According to our DFT code (PBEsol), Si: silicon with 1 O and 3 H added, in charge state −1, structure 370b0a has a total energy change from the initial state of -0.23 eV.
According to r2SCAN+rVV10, Tl2AlTeI3 (P21/c) has a crystallographic density Dx of 5.70 g cm⁻³, an energy relative to competing phases of 66 meV atom⁻¹ and a cohesive energy of 2.82 eV/atom.
According to Quantum ESPRESSO (PBE, charged gate), a 2.5% compressively strained H/Si4/methyl film with a sheet electron concentration of 12×10¹² cm⁻² has a bandgap Stark shift of -45 meV, a gate voltage Vg of 1.89 V and a capacitive effective thickness of 1.71 nm.
According to GGA-PBEsol, Sb in Ag at 390 °C and −1 GPa (remark: positive pressure is hydrostatic tension) has a solute relaxation volume Ω_rel of 6.74 Å³ and a jump-rate prefactor of 2.10 THz.
According to r²SCAN, HfZr2 (11-20) (P-6m2, hexagonal) has a work function φ of 4.2 eV.
According to r²SCAN, Bi2Si3As2O12 (I213) has a crystallographic density Dx of 5.19 g cm⁻³ and a cohesive energy of 5.19 eV/atom.
According to r²SCAN, Ba2HP2Pd2 (001) (P21, monoclinic) has a specific surface energy of 0.6 J m⁻².
According to our DFT code (PBEsol), InP: the InP(110) surface with 2 O, 1 Si and 2 H added, structure 507d29 has a total energy change from the initial state of 0.63 eV.
According to VASP (PBE), VV⁰ in 3C-SiC with back Sn+Sn at (+1.2, −1, +0.5)% strain has a zero-field splitting D of 1483 MHz, a Fermi contact interaction for carbon-13 at C1 of 69.7 MHz and a carbon-13 dipolar hyperfine constant b at the C1 site of 19.9 MHz.
According to r2SCAN+rVV10, the (01-11) surface of BaGaSnH (P3m1) (remark: may be polar) has a specific surface energy of 0.9 J m⁻².
At the r²SCAN level, Al5Sr4 (P-3m1, trigonal) shows a magnetic moment per atom of 0.0 μB/atom.
As measured, BPd3 (Pnma) has a volume of 12.49 Å³/atom (diffraction). According to r²SCAN, BPd3 (Pnma, orthorhombic) has a cell volume per atom of 13 Å³/atom.
According to our DFT code (LDA), Cl-exposed Si(001) with incorporated Ge at Δμ_Cl = −0.45 eV has a surface energy (E_surf) of 0.798 J m⁻², a clearing chemical potential of -1.02 eV, a phase-boundary distance of 0.57 eV and a ΔE_seg of -0.0477 eV.
According to VASP (PBEsol), WSe2, doped with 10^19.6 cm⁻³ Nb, grown at 1100 °C with anion share 0.3 (remark: an upper limit) has a base-10 logarithm of the compensating charge per cubic centimeter of 12.
When CaSO4 (Cmcm) is measured, the formation enthalpy is -1434.5 kJ/mol (298 K, anhydrous). At the r²SCAN level, CaSO4 (I-4) shows a formation energy per atom of -2.2 eV/atom.
According to r²SCAN, CuSe3TlZr (Cmcm, orthorhombic) has a cell volume per atom of 24 Å³/atom.
Experiment gives RbMgCl3 (P63/mmc) a volume of 25.54 Å³/atom (diffraction). According to r2SCAN+rVV10, cubic perovskite rubidium magnesium chloride has a cell volume per atom of 25 Å³/atom.
At the r²SCAN level, ScSn2Sr2 (P4/mbm, tetragonal) shows a largest local moment of 0.24 Bohr magnetons, a saturation magnetic polarisation Js of 0.00 T and a min(E_non-FM) − EFM of -3 meV per magnetic atom.
According to r2SCAN+rVV10, K2Sn2S5 (C2/c) has a cell volume per atom of 26 Å³/atom.
According to our DFT code (r2SCAN), GaAs doped to 10^19.5 cm⁻³ with magnesium and grown at 550 °C with the anion chemical potential a fraction 0.3 of the way from the anion-poor to the anion-rich limit (remark: in holes, at the solubility limit) has a log10 of the doping limit per cubic centimeter of 18.49.
At the HSE (32% exact exchange) level, C in Al36Ga12N48 at −2% strain shows a ΔE vs. unstrained binaries of 50 meV per cation.
At the r²SCAN level, B2CRh2Th (112) (I4/mmm, tetragonal) shows a specific surface energy of 1.9 J m⁻².
At the GGA-PBE level, Au9Cs2Cu6 (001) (P4/mmm, tetragonal) shows a specific surface energy of 0.2 J m⁻².
At the r²SCAN level, HInO5Se (P-1, triclinic) shows a STH binding energy of 1.09 eV and a depth of the in-gap state of the self-trapped hole of 2.47 eV.
According to r²SCAN, Al2Ga4La3Sr (Pmmn, orthorhombic) has a formation energy per atom of -0.6 eV/atom.
At the PET-MAD, by classical dynamics level, Na3MoO4Br (P4/nmm) (element: Na, temperature: 600, vacancies: 2) shows a log₁₀ D*(Na) (value or upper bound, 600 K, 2% Na vacancies, uMLIP MD) of -6.29 cm²/s, a log σ_ion (or upper bound) for Na from uMLIP MD at T = 600 K and 2% Na-site vacancy concentration of -1.42 S/cm and an activation energy for Na diffusion with 2% Na vacancies from MD with a universal potential of 0.25 eV.
According to HSE06, NaAgSc2O4 (P-3m1) has a calculated band-gap energy of 4.2 eV.
According to r²SCAN, Ra3Ac4O9 (R3) has a formation energy per atom of -3.1 eV/atom.
When ZnSiO3 (C2/c) is measured, the volume is 11.05 Å³/atom (diffraction). According to r²SCAN, ilmenite-type zinc metasilicate (R-3, rhombohedral) has a cell volume per atom of 9 Å³/atom.
According to r2SCAN+rVV10, AgNa (Fd-3m, cubic) has a formation energy per atom of 0.0 eV/atom.
At the HSE (33% exact exchange) with PBEsol spin-orbit shift level, GaSb doped to 10^20.53 cm⁻³ with zinc and grown at 700 °C with the anion chemical potential a fraction 0.8 of the way from the anion-poor to the anion-rich limit shows a thermal ionisation energy of the acceptor of 0.0106 eV.
According to r²SCAN, HLiPd2 (P-3m1, trigonal) has a formation energy per atom of -0.2 eV/atom.